- tetragonal AlPt₇Ge₂ (I4/mmm): LDA density of states within about 0.2 eV of the Fermi energy 0.434 states/eV per atom
- tetragonal AlCu₃Te₄ (I4̄2m), +2% axial strain in the [001] direction: PBEsol density of states within about 0.2 eV of the Fermi energy 0.575 states/eV per atom, E_strained − E_unstrained 0.674 meV/atom, uniaxial stress σ (positive in tension) 0.488 GPa
- Ni2SiO4 (Fd-3m), -1% uniaxial strain along [111]: r2SCAN direction-averaged hole mass mh (harmonic mean) 1.355 m_e, highest spin magnetic moment among all atomic sites 1.663 μB, E_strained − E_unstrained 0.856 meV/atom, uniaxial stress σ (positive in tension) -2.713 GPa [expt.: unstrained Ni2SiO4 (Pnma): ordered moment 2.03 μB (for Ni, 2 K, neutron powder diffraction)]
- rhombohedral Al₃CoNb₂ (R3̄m): r2SCAN crystallographic density Dx 6.139 g/cm3, mean nearest-neighbor separation 2.581 Å, unit cell dimension a 5.104 Å, cell parameter along the c axis 11.71 Å, mean bond length between the Nb site and its 16 nearest neighbours 2.963 Å